Computed values

HSE06 gives PbCsCO₃F [#187] (under biaxial strain of +1.5% in the (0001) plane, other dimensions fixed) (remark: without LO-TO splitting) a highest Γ-point phonon frequency of 1456 1/cm. Experiment gives unstrained PbCsCO3F (P-6m2) a highest zone-centre phonon of 1407 cm⁻¹ (vibrational spectroscopy).

HISS gives SnGaAlMgAs₄ [#82] (under 3 GPa pressure) (remark: without LO-TO splitting) a highest Γ-point phonon frequency of 364 1/cm.

r2SCAN predicts that GaIn₄P₄As [#119] (under 1 GPa pressure) (remark: without LO-TO splitting) has a highest Γ-point phonon frequency of 346 1/cm.

PET-OMat-S (machine-learned potential) predicts that NbP2 [C2/m] (+3.6% uniaxial strain along [010], other dimensions held) (remark: without LO-TO splitting) has a highest Γ-point phonon frequency of 379 1/cm.

PET-OMat-S (machine-learned potential) gives AlGa₅P₄As₂ [#156] (remark: without LO-TO splitting) a highest Γ-point phonon frequency of 430 1/cm.

r²SCAN+D3(BJ) predicts that α-N [#205] (under 2 GPa pressure) (remark: without LO-TO splitting) has a highest Γ-point phonon frequency of 2425 1/cm. Experimentally, N2 (Pa-3) at ambient pressure has a highest zone-centre phonon of 2328 cm⁻¹ (Raman).

WC gives PbMgSSe [#123] (remark: without LO-TO splitting) a highest Γ-point phonon frequency of 205 1/cm.

rVV10 predicts that GeIn₂Te₄ [#160] (remark: without LO-TO splitting) has a highest Γ-point phonon frequency of 175 1/cm.

PBEsol gives Li₇Co [#139] (remark: without LO-TO splitting) a highest Γ-point phonon frequency of 408 1/cm.

PET-OMAD-S (machine-learned potential) gives Sn3SiO8 [Cmmm] (remark: without LO-TO splitting) a highest Γ-point phonon frequency of 775 1/cm.

SevenNet-l3i5 (machine-learned potential) predicts that Cs2NaHgF6 [Fm-3m] (at 4 GPa) (remark: without LO-TO splitting) has a highest Γ-point phonon frequency of 460 1/cm.

MACE-MPA-0 (machine-learned potential) gives Sn₂Ir₂Zn [#164] (in the unit cell of MgIr₂Sn₂) (remark: without LO-TO splitting) a highest Γ-point phonon frequency of 179 1/cm.

SG4 gives cubic Laves phase Co₂Ti (strained +5.4% in shear between [001] and [110]) (remark: without LO-TO splitting) a highest Γ-point phonon frequency of 401 1/cm.

PET-MAD-S 1.6 (machine-learned potential) predicts that MgSb₂ [#71] (remark: without LO-TO splitting) has a highest Γ-point phonon frequency of 184 1/cm.

r²SCAN+D3(BJ)-ATM gives wurtzite BeO [#186] (strained +4.5% in shear between [11̄00] and [112̄0]) (remark: without LO-TO splitting) a highest Γ-point phonon frequency of 902 1/cm. Experimentally, unstrained BeO (bromellite, P63mc) has a highest zone-centre phonon of 1097 cm⁻¹ (Raman).

SevenNet-0 (machine-learned potential) predicts that Ag₂CaGeS₄ [#23] (+1.5% [100] uniaxial strain) (remark: without LO-TO splitting) has a highest Γ-point phonon frequency of 349 1/cm.

r2SCAN gives Au₃Rb₂KCs₃Br₃ [#8] (remark: without LO-TO splitting) a highest Γ-point phonon frequency of 102 1/cm.

r2SCAN predicts that ordered Sn₀.₅Ge₂.₅C [#160] (-0.75% equibiaxial strain in (0001)) (remark: without LO-TO splitting) has a highest Γ-point phonon frequency of 862 1/cm.

r2SCAN predicts that CaO₂ [#15] (remark: without LO-TO splitting) has a highest Γ-point phonon frequency of 892 1/cm.

PBEsol predicts that ZrTl₂F₆ [#164] (under 2.5 GPa pressure) (remark: without LO-TO splitting) has a highest Γ-point phonon frequency of 575 1/cm.

PET-OMat-S (machine-learned potential) predicts that ScY2N3 [Immm] (remark: without LO-TO splitting) has a highest Γ-point phonon frequency of 513 1/cm.

r²SCAN+D3(BJ) predicts that UK₂O₄ [#139] (remark: without LO-TO splitting) has a highest Γ-point phonon frequency of 694 1/cm.

r2SCAN gives Ga₃Ti₂N₅ [#44] (remark: without LO-TO splitting) a highest Γ-point phonon frequency of 684 1/cm.

PET-OMat-S (machine-learned potential) predicts that Ta5Pt [Cmmm] (remark: without LO-TO splitting) has a highest Γ-point phonon frequency of 174 1/cm.